DFT results

compound & space group & case & functional & remark & result & experiment \\
\hline
MnPS3 & C2/m & - & r2SCAN+rVV10 & not the ground state & largest spin moment on one atom 4.421 μB & ordered moment 4.43 μB (for Mn, by neutron diffraction) \\
VZr2NbO8 & I-4 & - & PBE0+D3(BJ)-ATM & - & largest spin moment on one atom 1.517 μB & - \\
barium iron niobate & P4/mmm, No. 123 & - & HSE03 & not the ground state & largest spin moment on one atom 4.007 μB & - \\
NiTiCl₆ (nickel titanium chloride) & R3, No. 146 & - & PBE & - & largest spin moment on one atom 1.446 μB & - \\
H₄MnO₂Cl₂ & C2/m, No. 12 & - & PBEsol+U & not the ground state & largest spin moment on one atom 4.665 μB & - \\
MnBi₂Te₄ (manganese bismuth telluride) & R3̄m, No. 166 & 2D sheet, 1 layer & optB88-vdW & - & largest spin moment on one atom 4.278 μB & - \\
Mn₃NiF₈ (manganese nickel fluoride) & P2/m, No. 10 & - & PBEsol & - & largest spin moment on one atom 4.410 μB & - \\
TiNbO₄ (titanium niobium oxide) & I4̄m2, No. 119 & - & r2SCAN+rVV10 & - & largest spin moment on one atom 0.470 μB & - \\
Cr2BrCl5 & - & sheet & SCAN & - & largest spin moment on one atom 2.720 μB & - \\
InAl₆P₇ (indium aluminum phosphide) & Cm, No. 8 & neutral vacant P site (Va_P) (site 5 of 7), 42-atom cell & PBE & - & largest spin moment on one atom 0.279 μB & - \\
La₂FeAlO₆ (lanthanum iron aluminum oxide) & R3̄, No. 148 & neutral Fe-on-La antisite (Fe_La), 40-atom cell & PBE & not the ground state & largest spin moment on one atom 3.804 μB & - \\
VCr₂AlO₆ (vanadium chromium aluminum oxide) & R3, No. 146 & - & r2SCAN & not the ground state & largest spin moment on one atom 2.459 μB & - \\
IGZO & R3m, No. 160 & substitutional Cd impurity at the Ga site (Cd_Ga), 1 in 4 & PBE & - & largest spin moment on one atom 0.238 μB & - \\
ordered MnSe₀.₅Te₀.₅ & Cm, No. 8 & - & HSE03 & - & largest spin moment on one atom 4.377 μB & - \\
HfVO₄ (hafnium vanadium oxide) & P2₁, No. 4 & (001) surface, 14.9 Å film & HSE06 & - & largest spin moment on one atom 0.844 μB & - \\
α-MoCl3 & C2/m & - & r2SCAN+rVV10 & - & largest spin moment on one atom 1.524 μB & - \\
beta-quartz-type beryllium fluoride & - & substitutional Ga impurity at the Be site (Ga_Be), 1 in 9 & PBEsol & doubtful & largest spin moment on one atom 0.160 μB & - \\
TiVO₄ (titanium vanadium oxide) & Pmn2₁, No. 31 & (100) surface, 3.7 Å film & PBEsol & - & largest spin moment on one atom 0.554 μB & - \\
MgCoO2 & Pmn21 & (100) surface, 9.8 Å film & PBE0 & not the ground state & largest spin moment on one atom 2.494 μB & - \\
Fe2TeO6 & P42/mnm & (001) surface, 9.0 Å film & PBE & not the ground state & largest spin moment on one atom 3.439 μB & - \\
Cu4InGa3O8 & P2/m & neutral Cu vacancy (site 1 of 2), 32-atom cell & r2SCAN & - & largest spin moment on one atom 0.153 μB & - \\
TiHf₂NbO₈ (titanium hafnium niobium oxide) & C2/m, No. 12 & - & AM05 & - & largest spin moment on one atom 0.117 μB & - \\
H₄MnO₂Br₂ & C2/m, No. 12 & - & RPBE & - & largest spin moment on one atom 4.428 μB & - \\
diamond cubic silicon & Fd3̄m, No. 227 & substitutional Al atom (Al_Si), 1 in 54 & HSE06 & - & largest spin moment on one atom 0.028 μB & - \\
EuCd₂As₂ (europium cadmium arsenide) & P3̄m1, No. 164 & (0001) surface, 14.2 Å film & PBEsol & - & largest spin moment on one atom 6.769 μB & - \\
ordered Sc₀.₅Al₀.₅N & P4/mmm, No. 123 & neutral vacant Sc site (Va_Sc), 64-atom cell & r2SCAN+rVV10 & - & largest spin moment on one atom 0.487 μB & - \\
ordered Ge₀.₅Si₂.₅N₄ & Pm, No. 6 & substitutional C impurity at the N site (C_N) (site 3 of 8), 1 in 16 & PBEsol & - & largest spin moment on one atom 0.378 μB & - \\
rutile titanium dioxide & - & neutral vacant Ti site (Va_Ti), 24-atom cell & r2SCAN & doubtful & largest spin moment on one atom 0.890 μB & - \\
Fe-Co-Ni-Al compound Fe₄CoNi₃Al₈ & Pm3̄m, No. 221 & - & PBE & doubtful & largest spin moment on one atom 0.523 μB & - \\
VNiSi & F-43m & (110) surface, 7.7 Å film & PBEsol & - & largest spin moment on one atom 0.001 μB; density of states within about 0.2 eV of the Fermi level 0.571 states/eV per atom & - \\
FeNiF4 & Cmmm & - & PBEsol & doubtful: the moment doesn't fit the electron count, so bands are partly filled on this k-mesh & largest spin moment on one atom 3.639 μB & - \\
Sb4S4BrI3 & Pm & As substituting for S (site 3 of 4), 1 in 8 & r2SCAN+rVV10 & - & largest spin moment on one atom 0.180 μB & - \\